ScNb2B6 [P6/mmm]
functional: HSEsol
stiffness matrix element C33: 483.4 GPa
stiffness matrix element C44: 277.9 GPa
polycrystalline Poisson's ratio ν (Hill average): 0.155
polycrystalline P-wave velocity: 10.22 km/s
polycrystalline shear wave velocity: 6.532 km/s
elastic Debye temperature θ_D: 1023 K

GdSnO [P4/nmm]
functional: HSE06
lowest zone-center optical phonon frequency (negative if imaginary): 41.82 1/cm

Lu2Pb2O7 [Fd-3m]
functional: MACE-MPA-0 (machine-learned potential)
atomic volume: 13.5 Å³/atom

Mg5ZnO6 [P-4m2], at 6 GPa
functional: HSE06
theoretical bandgap energy: 4.01 eV

HfTi2PtAu2Al3 [Amm2]
functional: GGA-PBEsol
compression modulus: 154 GPa

Pd2PtAg [P4/mmm]
functional: GGA-PBEsol
atomic volume: 15.1 Å³/atom

Ga2S2Te [R3m], on the lattice of Sb2S2Te
functional: MGGAC
theoretical E_g (direct): 0.720 eV

manganous oxide [P6_3mc]
functional: r²SCAN
remark: not the ground state; without LO-TO splitting
top zone-centre optical mode: 471 1/cm
lab value: MnO (rock salt, paramagnetic, Fm-3m): highest zone-centre phonon 262.1 cm⁻¹ (300 K, inelastic neutron scattering)

CrTiCoSi [F-43m], using the CrMnCoSi cell parameters
functional: WC
magnetic moment per atom: 0.24 μ_B/atom

HfOsIrAl [F-43m]
functional: LDA
remark: doubtful: the gap is so narrow that the bands may be inverted
hole effective mass (harmonic mean over directions): 0.097 m_e

Sc3In2N5 [I4/mmm]
functional: GGA-PBEsol
stiffness matrix element C13: 124.7 GPa
stiffness matrix element C33: 325.9 GPa
stiffness matrix element C44: 133.7 GPa
polycrystalline Poisson's ratio ν (Hill average): 0.235
polycrystalline P-wave velocity: 7.741 km/s
polycrystalline shear wave velocity: 4.557 km/s

Cs2CoClF5 [I4mm]
functional: r²SCAN
remark: doubtful: the cell and its end members may not have kept one structure
alloy formation enthalpy from the Fm-3m parent compounds Cs2CoF6 and Cs2CoCl6: 30.04 meV atom⁻¹

HfTiAu2 [P4mm], 5 GPa
functional: r²SCAN+SOC
theoretical bandgap energy: 0.00 eV

Zn2HgGe3As6 [C2]
functional: GGA-PBEsol
E_form: -0.03 eV atom⁻¹

In5Ga2P5As2 [R3m], +0.75% isotropic strain within the (0001) plane
functional: GGA-PBEsol
strain energy E_s: 1.178 meV atom⁻¹
mean in-plane stress σ_∥ (positive = tensile): 1.011 GPa

LiCuGa2Se2S2 [C2], -1.2% isotropic strain within the (010) plane
functional: r²SCAN
lowest zone-center optical phonon frequency (negative if imaginary): 75.31 1/cm

Be2Zn2Te3Se [Pm]
functional: r²SCAN
electron band mass: 0.36 m_e

LaZn4Pd [F-43m]
functional: GGA-PBEsol
E_form: -0.32 eV atom⁻¹

beta-beryllium monoxide
functional: HSE06
theoretical E_g (direct): 9.179 eV
lab value: BeO (P63mc): band gap 10.6 eV

MgHg2SSe2 [Cmc2_1]
functional: r²SCAN
hole effective mass (harmonic mean over directions): 0.266 m_e

WB2 [R-3m]
functional: PET-OMAD-S (machine-learned potential)
remark: without LO-TO splitting
top zone-centre optical mode: 730 1/cm

RbO2Cl [Cmcm], +0.5% biaxial strain in the (001) plane
functional: r²SCAN
lowest zone-center optical phonon frequency (negative if imaginary): 25.47 1/cm
mean high-frequency relative permittivity: 2.443
direction-averaged n(0): 1.563

Co6ZnGaSi4 [P6/mmm]
functional: GGA-PBEsol
E_form: -0.43 eV atom⁻¹

Pt2Fe5Pd [I4/mmm]
functional: GGA-PBEsol
electronic density of states near the Fermi level (within about 0.4 eV): 0.972 states/eV per atom
DOS spin polarization near E_F: -37.89 %
modulus of rigidity (Hill average): 80.77 GPa
E_VRH: 213.1 GPa
ω_max(Γ) of the simulation cell: 274.4 1/cm
highest spin magnetic moment among all atomic sites: 2.785 μB

α-cristobalite germanium(IV) oxide [P4_12_12], uniaxial strain ε = +0.75% along [100]
functional: r²SCAN
remark: without LO-TO splitting
top zone-centre optical mode: 950 1/cm
lab value: unstrained GeO2 (rutile, P42/mnm): highest zone-centre phonon 870 cm⁻¹ (single crystal, nonpolarized backscattering Raman)

pentafluorophosphorane [P6_3/mmc]
functional: PET-MAD-S 1.6+D3(BJ) (machine-learned potential)
atomic volume: 12.6 Å³/atom

Y2In2S [R-3m], +1% isotropic strain within the (0001) plane
functional: HSE12s+SOC
atomic volume: 26.8 Å³/atom

BaPt3Si2 [P6/mmm]
functional: PET-OMat-S (machine-learned potential)
modulus of rigidity (Hill average): 28.57 GPa
E_VRH: 79.39 GPa
stiffness matrix element C11: 141.5 GPa
stiffness matrix element C12: 87.50 GPa
stiffness matrix element C13: 121.1 GPa
stiffness matrix element C33: 184.1 GPa

Li2SrSnTe2Se2 [Fmm2]
functional: GGA-PBEsol
length of lattice vector a: 9.872 Å
lattice parameter b: 10.63 Å
lattice constant c: 8.303 Å
ρ: 4.826 g cm⁻³
mean NN distance: 2.715 Å

Sn5C3Ge2 [I-4m2]
functional: r²SCAN
E_form: 0.64 eV atom⁻¹

InGa3N3As [Cm], +3% biaxial strain in the (010) plane
functional: HSE06
electronic density of states near the Fermi level (within about 0.2 eV): 0.059 states/eV per atom
strain energy E_s: 22.10 meV atom⁻¹
mean in-plane stress σ_∥ (positive = tensile): 7.574 GPa

Ti5WSb2 [P-4m2]
functional: mBEEF
E_form: -0.36 eV atom⁻¹